First-principles data

Compound, Space group, System, experiment, Functional, Remark, Result
wurtzite InN, P63mc, -, "C12 = 104 GPa (wurtzite, 300 K); InN (P63mc): C11 = 225 GPa (film, grazing-incidence inelastic x-ray scattering), C13 = 108 GPa (film, grazing-incidence inelastic x-ray scattering), C33 = 265 GPa (film, grazing-incidence inelastic x-ray scattering)", PBE, -, shear modulus (Hill average) 52.41 GPa; Young's modulus (Hill average) 137.4 GPa; elastic constant C11 198.5 GPa; elastic constant C12 93.29 GPa; elastic constant C13 75.78 GPa; elastic constant C33 204.9 GPa
BiInGa2O6, P-3m1, -, -, SevenNet-0+D3(BJ) (machine-learned potential), -, shear modulus (Hill average) 53.94 GPa; Young's modulus (Hill average) 145.4 GPa; elastic constant C11 206.8 GPa; elastic constant C12 124.3 GPa; elastic constant C13 135.5 GPa; elastic constant C33 238.5 GPa
trigonal CdHgSSe, P3m1, -, -, Stillinger-Weber (force field), -, shear modulus (Hill average) 27.85 GPa; Young's modulus (Hill average) 72.24 GPa; elastic constant C11 99.75 GPa; elastic constant C12 42.66 GPa; elastic constant C13 36.98 GPa; elastic constant C33 101.1 GPa
monoclinic W2MoSi6, C2/m, -, -, MACE-MPA-0 (machine-learned potential), -, shear modulus (Hill average) 193.4 GPa; Young's modulus (Hill average) 474.2 GPa
tetragonal Li4Fe4As3Bi, P4mm, -, -, MACE-MPA-0 (machine-learned potential), -, shear modulus (Hill average) 25.35 GPa; Young's modulus (Hill average) 65.11 GPa; elastic constant C11 92.34 GPa; elastic constant C12 22.11 GPa; elastic constant C13 32.32 GPa; elastic constant C33 96.14 GPa
monoclinic Sn4Si3C, Pm, -, -, PET-OMAD-S (machine-learned potential), -, shear modulus (Hill average) 29.49 GPa; Young's modulus (Hill average) 75.78 GPa
orthorhombic Pd3Cu, Cmmm, -, -, EAM (force field), -, shear modulus (Hill average) 49.79 GPa; Young's modulus (Hill average) 136.7 GPa; Poisson's ratio (Hill average) 0.373; longitudinal speed of sound in a polycrystal 4.678 km/s; transverse speed of sound in a polycrystal 2.105 km/s; elastic Debye temperature 292.3 K
CaO, -, -, "shear modulus = 76.1 GPa (polycrystal, 298 K), Young's modulus = 181 GPa (polycrystal, 273 K), C11 = 224 GPa (cubic), C12 = 62 GPa, C44 = 83 GPa", rSCAN, -, shear modulus (Hill average) 82.10 GPa; Young's modulus (Hill average) 200.2 GPa; elastic constant C11 240.0 GPa; elastic constant C12 58.10 GPa; elastic constant C44 76.68 GPa
Si7Ge, P-43m, -, -, GFN1-xTB (tight binding), -, shear modulus (Hill average) 44.73 GPa; Young's modulus (Hill average) 113.5 GPa; elastic constant C11 125.9 GPa; elastic constant C12 60.02 GPa; elastic constant C44 54.88 GPa
monoclinic CoAgAlAs, Pm, -, -, PET-OMat-S (machine-learned potential), -, shear modulus (Hill average) 31.48 GPa; Young's modulus (Hill average) 85.40 GPa
orthorhombic MoCoNi2, Pmmm, -, -, SevenNet-0 (machine-learned potential), not the ground state, shear modulus (Hill average) 64.12 GPa; Young's modulus (Hill average) 176.1 GPa; highest zone-centre vibration of the computed cell 274.9 cm⁻¹
trigonal Ga5InP6, P3m1, -, -, PET-MAD-S 1.6 (machine-learned potential), -, shear modulus (Hill average) 45.31 GPa; Young's modulus (Hill average) 113.2 GPa; elastic constant C11 142.7 GPa; elastic constant C12 45.18 GPa; elastic constant C13 35.67 GPa; elastic constant C33 160.0 GPa
TiCoPtAl, P4mm, -, -, MACE-MPA-0 (machine-learned potential), -, shear modulus (Hill average) 44.73 GPa; Young's modulus (Hill average) 124.2 GPa; elastic constant C11 199.8 GPa; elastic constant C12 186.2 GPa; elastic constant C13 155.6 GPa; elastic constant C33 278.3 GPa
6H-SiC, -, "initial symmetry P63mc, configuration 2", "shear modulus = 194 GPa (6H, ceramic, representative of fully dense polycrystal), Young's modulus = 470 GPa (6H, single crystal, 298 K, indentation on basal plane; platelets with minor 4H, indentation elastic recovery), Poisson's ratio = 0.17 (6H), Knoop hardness = 2480 kgf/mm² (6H)", GFN1-xTB (tight binding), -, shear modulus (Hill average) 135.7 GPa; Young's modulus (Hill average) 333.2 GPa; energy relative to the P-6m2 structure -401.7 meV/atom; Poisson's ratio (Hill average) 0.228; Vickers hardness (empirical estimate) 20.49 GPa
Pb3CdSeTe3, Pmmm, -, -, GFN1-xTB (tight binding), -, shear modulus (Hill average) 37.57 GPa; Young's modulus (Hill average) 97.48 GPa; Poisson's ratio (Hill average) 0.297; longitudinal speed of sound in a polycrystal 3.876 km/s; transverse speed of sound in a polycrystal 2.082 km/s; elastic Debye temperature 226.2 K
monoclinic Pb4CdSe3Te2, Cm, -, -, GFN1-xTB (tight binding), -, shear modulus (Hill average) 24.17 GPa; Young's modulus (Hill average) 65.28 GPa; Poisson's ratio (Hill average) 0.350; longitudinal speed of sound in a polycrystal 3.476 km/s; transverse speed of sound in a polycrystal 1.669 km/s; elastic Debye temperature 185.3 K